DFT results

NiCo5Se8 in F-43m, no. 216 by r²SCAN → V/N 16.8 A^3/atom
rhombohedral S by GW (G₀W₀@r²SCAN) → calculated minimum vertical band gap 4.244 eV
CsAgZnSe2 in Cmme by GW (G₀W₀@r²SCAN) → calculated minimum vertical band gap 3.205 eV
Ni4NbHf2Ge4 in Immm, no. 71 by HSE06 → calculated band-gap energy 0.00 eV
FeCo3 in P-6m2 by PBEsol+SOC → density of states within about 0.2 eV of the Fermi energy 1.114 states/eV per atom, largest single-site spin moment (m_max) 2.173 μ_B, maximum magnitude of the site-projected orbital moment 0.076 μ_B
Zr4O2SbS in P-6m2, no. 187 by SevenNet-l3i5 (machine-learned potential) (remark: doubtful: it relaxed to a cell whose proportions differ from the given one's by over 8%; without LO-TO splitting) → highest-frequency Γ mode without LO–TO splitting 404 cm⁻¹
SnMnCl6 in P312, no. 149 by WC (remark: not the ground state) → enthalpy of formation -0.94 eV atom⁻¹
Al5AgNi2 in P2, no. 3 by EAM (force field) → G_Hill 39.02 GPa, E_Hill 104.6 GPa, Poisson's ratio ν_H in the Hill approximation 0.341, longitudinal acoustic velocity (polycrystalline average) 5.781 km s⁻¹, aggregate shear-wave velocity V_S 2.842 km s⁻¹, θ_D from the mean sound velocity 381.2 K
Al7P2As3N2 in R3m by HSE06 → calculated minimum vertical band gap 0.317 eV
Cu3In2Ge in Amm2 by r²SCAN → volumetric mass density 8.226 g/cm3, mean distance to the closest neighbouring atom 2.627 Å, a 4.167 Å, cell parameter along the b axis 4.156 Å, c lattice constant 11.49 Å, avg. NN distance at the Ge site (8 neighbors) 2.726 Å
CsHSb2MoO9 in P21/c, no. 14 by HSE06 (remark: doubtful: the cell isn't fully relaxed) → calculated band-gap energy 4.05 eV
CrTi3N2 in Imma, no. 74 by SevenNet-l3i5 (machine-learned potential) (remark: without LO-TO splitting) → highest-frequency Γ mode without LO–TO splitting 608 cm⁻¹
Pt8TaZr in Cmmm, no. 65 by EAM (force field) (remark: without LO-TO splitting) → highest-frequency Γ mode without LO–TO splitting 208 cm⁻¹
Rh3Al4 in R-3m by PBEsol → enthalpy of formation -0.91 eV atom⁻¹
SrSi6 in P4/mmm, no. 123 by r²SCAN → density of states within about 0.2 eV of the Fermi energy 0.498 states/eV per atom
Ge2BiIn3Te8 in Pm, no. 6 by r²SCAN+rVV10 → density of states within about 0.4 eV of the Fermi energy 0.211 states/eV per atom
Cu3Pt4 in I4/mmm, no. 139 by r²SCAN → density of states within about 0.2 eV of the Fermi energy 0.967 states/eV per atom, G_Hill 70.41 GPa, E_Hill 190.9 GPa, C11 353.1 GPa, C12 149.5 GPa, C13 191.3 GPa
NiCo3Zr2 in R-3m, no. 166, biaxial ε_∥ = -0.75%, (10-10) plane by PET-OMAD-S (machine-learned potential) → V/N 13.1 A^3/atom
scheelite-type ZrGeO4, biaxial ε_∥ = -1.5%, (001) plane by TM → calculated minimum vertical band gap 4.468 eV
InGa3N4 in R3m by PBEsol → calculated band-gap energy 0.55 eV; vs observed: In0.25Ga0.75N (alloy, wurtzite, P63mc): band gap 2.71 eV (film, spectroscopic ellipsometry)
Co3FeTi4 in P4/mmm, no. 123 by r²SCAN (remark: doubtful) → net spin moment 0.33 μB/atom
C6H10Cl4N4Pt in P-1, no. 2, at 6 GPa by HSE06+D3 → calculated band-gap energy 3.87 eV
Fe4Hf5Ge in P4/mmm, no. 123 by HISS (remark: doubtful: a missing or small moment may come from starting with too little spin, or none) → density of states within about 0.2 eV of the Fermi energy 0.276 states/eV per atom
ZrAg2Cs2Se4 in P1, no. 1 by PET-MAD-S 1.6+D3(BJ) (machine-learned potential) → V/N 31.3 A^3/atom
Fe3B in I-42m, no. 121, biaxial ε_∥ = -2.4%, (100) plane by PBEsol → density of states within about 0.4 eV of the Fermi energy 0.949 states/eV per atom, spin polarization around the Fermi energy 4.56 %, largest single-site spin moment (m_max) 1.727 μ_B, elastic strain energy 13.13 meV per atom, avg. in-plane stress (+ = tension) -9.844 GPa
1T-SnSe2 in P-3m1 by r²SCAN+D3(BJ) → directionally averaged hole effective mass (harmonic mean) 0.923 m_e
Sn3ZrSe6Te2 in P3m1, no. 156 by LDA (remark: doubtful: it includes the strain energy of another functional's geometry) → enthalpy of formation -0.52 eV atom⁻¹
CdSnS in P3m1 by r²SCAN → enthalpy of formation -0.21 eV atom⁻¹
V3Zr in P4/nmm, no. 129 by AM05 → density of states within about 0.2 eV of the Fermi energy 1.462 states/eV per atom
Al4SiO4 in Cmc21, no. 36 by PBEsol → enthalpy of formation -2.12 eV atom⁻¹
InAgAu2 in I4/mmm, no. 139 by HSE06 → K_0 107 GPa
Mo2WSe6 in P-6m2, no. 187, biaxial ε_∥ = -1.5%, (0001) plane by HSE06+D3 → a 3.215 Å, c lattice constant 20.36 Å, volumetric mass density 7.740 g/cm3, mean distance to the closest neighbouring atom 2.500 Å, shortest center-to-vertex distance in the W coordination polyhedron 2.505 Å, first-shell W bond distance (max.) 2.505 Å